{"compound": "Al3Ca8", "space_group": "P-1, No. 2", "method": "r²SCAN", "second-order elastic constant C45 [GPa]": 0.0, "second-order elastic constant C46 [GPa]": 5.0, "second-order elastic constant C56 [GPa]": 1.0}
{"compound": "C6H10Cu4I4N8S2", "space_group": "P-1, No. 2", "method": "r2SCAN+rVV10", "band-gap shift per unit pressure [meV/GPa]": 25.1, "theoretical band gap volume deformation potential [eV]": -0.40, "theoretical aV (lowest direct gap) [eV]": -0.70, "bulk modulus under hydrostatic loading [GPa]": 15.8}
{"compound": "HfTeSe", "space_group": "P21/m, No. 11", "method": "r2SCAN+rVV10", "wavelength of the dip in reflectivity [nm]": 390, "R_min at the reflectivity dip [%]": 22}
{"compound": "VNbB4", "space_group": "Immm, No. 71", "method": "r²SCAN", "V NQCC (absolute value) [MHz]": 2.37, "maximum vanadium nuclear quadrupole resonance (NQR) frequency [MHz]": 0.497, "electric field gradient Vzz at B [×10²¹ V/m²]": 0.30, "asymmetry parameter of the electric field gradient at B": 0.28, "B NQCC (absolute value) [MHz]": 0.290, "maximum boron nuclear quadrupole resonance (NQR) frequency [MHz]": 0.147}
{"compound": "PdV12Si3", "space_group": "Pmmm, No. 47", "method": "r²SCAN", "DOS(EF) [per eV per atom]": 1.04}
{"compound": "CoIr2Si", "space_group": "Cmcm, No. 63", "method": "r²SCAN", "R(450 nm) [%]": 50, "R(550 nm) [%]": 51, "R(633 nm) [%]": 52, "R(650 nm) [%]": 52}
{"compound": "AgZrMg2", "space_group": "P4/mmm, No. 123", "method": "r²SCAN", "DOS(EF) [per eV per atom]": 0.48}
{"compound": "Al4GaCu3Sr2", "space_group": "P-4m2, No. 115", "method": "r²SCAN", "DOS(EF) [per eV per atom]": 0.42}
{"compound": "La11Pd4Ag9", "space_group": "Cmmm", "method": "r²SCAN", "DOS(EF) [per eV per atom]": 0.79}
{"compound": "Ag2CdSiS4", "space_group": "I-42m", "method": "r2SCAN shifted to the HSE06 gap", "refractive index perpendicular to the c axis at 589 nm": 2.52, "index of refraction along c at a wavelength of 589 nm": 2.54}
{"compound": "In2Mg5Ca", "space_group": "Immm, No. 71", "method": "r²SCAN", "second-order elastic constant C44 [GPa]": 28.5, "second-order elastic constant C55 [GPa]": 34.8, "second-order elastic constant C66 [GPa]": 31.0}
{"compound": "GaCoNd3S7", "space_group": "P63, No. 173", "method": "HSE06", "remark": "4f levels left out", "theoretical Eg^dir [eV]": 2.04}
{"compound": "Ti4CBi2", "space_group": "I4/mmm", "method": "r²SCAN", "mean Bader effective charge QB of Ti [e]": 1.24, "mean Bader effective charge QB of C [e]": -2.23, "mean Bader effective charge QB of Bi [e]": -1.36}
{"compound": "Mo4Nd2O15", "space_group": "P-1, No. 2", "method": "r²SCAN", "volume [Å³ per atom]": 15.8, "experiment": "volume 15.67 Å³/atom (diffraction)"}
{"compound": "RuPaP", "space_group": "P-6m2, No. 187", "method": "r²SCAN", "average interband ε₂ between 800 and 2500 nm": 34}
{"compound": "NiLa2GeO6", "space_group": "P21/c, No. 14", "method": "r2SCAN+U", "net magnetization [μB per atom]": 0.00}
{"compound": "RhNb8Ti2", "space_group": "C2/m, No. 12", "method": "r²SCAN", "DOS(EF) [per eV per atom]": 1.30}
{"compound": "PdSb2O4", "space_group": "P4/ncc", "method": "r²SCAN", "R(450 nm) [%]": 21, "R(550 nm) [%]": 21, "R(633 nm) [%]": 21, "R(650 nm) [%]": 21}
{"compound": "YPm3Tl4S8", "space_group": "R-3m, No. 166", "method": "r2SCAN+rVV10 shifted to the HSE06 gap", "remark": "4f levels left out", "theoretical onset energy in excess of the band gap Eg [eV]": 0.92, "direct-transition absorption onset at α = 10 × 10⁴ cm⁻¹ [eV]": 3.78, "direct contribution to the absorption coefficient at 589 nm [per μm]": 0.00, "ideal solar cell efficiency for a 0.5 μm thick absorber with direct absorption only [%]": 3.0}
{"compound": "Sn2SrP2", "space_group": "P-3m1, No. 164", "method": "r2SCAN+rVV10", "DOS(EF) [per eV per atom]": 0.016}
{"compound": "Ti5NbRh6", "space_group": "Immm", "method": "r²SCAN", "mean Bader effective charge QB of Ti [e]": 1.43, "mean Bader effective charge QB of Nb [e]": 0.73, "mean Bader effective charge QB of Rh [e]": -1.31}
{"compound": "RaGdAgSe3", "space_group": "Cmcm", "system": "155Gd Mössbauer spectrum", "method": "r2SCAN+rVV10", "Gd isomer shift relative to the SmPd3 source [mm/s]": 0.56, "quadrupole coupling eQV_zz at the Gd site [mm/s]": 2.21, "electric field gradient Vzz at Gd [×10²¹ V/m²]": 5.01, "asymmetry parameter of the electric field gradient at Gd": 0.17}
{"compound": "Au3BaAs", "space_group": "I4mm, No. 107", "method": "r²SCAN", "R(450 nm) [%]": 50, "R(550 nm) [%]": 50, "R(633 nm) [%]": 48, "R(650 nm) [%]": 49}
{"compound": "SnAuY", "space_group": "P63mc, No. 186", "method": "r²SCAN", "nearest-neighbour bond length d(Au–Sn) [Å]": 2.81, "nearest-neighbour bond length d(Y–Au) [Å]": 2.98}
{"compound": "C7H4O2ClF", "space_group": "P-1, No. 2", "method": "r2SCAN+rVV10", "effective mass of holes at 5° to the a-axis [mₑ]": 2.6, "effective mass of holes at 12° to the ac-plane normal [mₑ]": 18}
{"compound": "NH4CuWSe4", "space_group": "P1", "method": "r2SCAN+rVV10", "electron effective mass [mₑ]": 2.10}
{"compound": "Al3Pd3ZrY2", "space_group": "Amm2, No. 38", "method": "r²SCAN", "product of resistivity and electron mean free path along the least favourable axis [×10⁻¹⁶ Ω m²]": 33.0}
{"compound": "Ba2ZnTeO6", "space_group": "Fm-3m", "method": "GW (G0W0@r2SCAN)", "theoretical Eg^dir [eV]": 3.11, "QP weight at the VBM": 0.77, "spectral weight of the quasiparticle peak at the CBM": 0.83, "bandgap calculated with spin–orbit coupling (SOC) [eV]": 3.11, "theoretical minimum direct band gap with spin-orbit coupling [eV]": 3.11, "experiment": "Ba2ZnTeO6 (12-layer polytype, R-3m): band gap 3.52 eV (powder, UV-visible absorption)"}
{"compound": "BiEuRa2O6", "space_group": "R-3, No. 148", "method": "r2SCAN shifted to the HSE06 gap", "direct-transition absorption onset at α = 1 × 10⁴ cm⁻¹ [eV]": 3.47, "theoretical onset energy in excess of the band gap Eg [eV]": 0.16, "direct-transition absorption onset at α = 10 × 10⁴ cm⁻¹ [eV]": 4.89, "direct contribution to the absorption coefficient at 589 nm [per μm]": 0.00, "ideal solar cell efficiency for a 0.5 μm thick absorber with direct absorption only [%]": 1.3}
{"compound": "CuBr2", "space_group": "C2/m", "method": "r2SCAN+rVV10", "net magnetization [μB per atom]": 0.00}
{"compound": "Rh4Fe3Sc", "space_group": "P4/mmm, No. 123", "method": "r²SCAN", "electric field gradient Vzz at Sc [×10²¹ V/m²]": 0.19, "asymmetry parameter of the electric field gradient at Sc": 0.00, "Sc NQCC (absolute value) [MHz]": 1.00, "maximum scandium nuclear quadrupole resonance (NQR) frequency [MHz]": 0.214, "electric field gradient Vzz at Rh [×10²¹ V/m²]": -2.66, "asymmetry parameter of the electric field gradient at Rh": 0.93}
{"compound": "TcCr2AsO6", "space_group": "P1, No. 1", "method": "r2SCAN+U shifted to the HSE06 gap", "long-wavelength index of refraction": 2.53, "electronic contribution to the dielectric constant": 6.38, "refractive index at 589 nm": 3.01, "optical birefringence (λ → ∞)": 0.200, "birefringence at 589 nm": 0.529, "direct-transition absorption onset at α = 1 × 10⁴ cm⁻¹ [eV]": 2.04}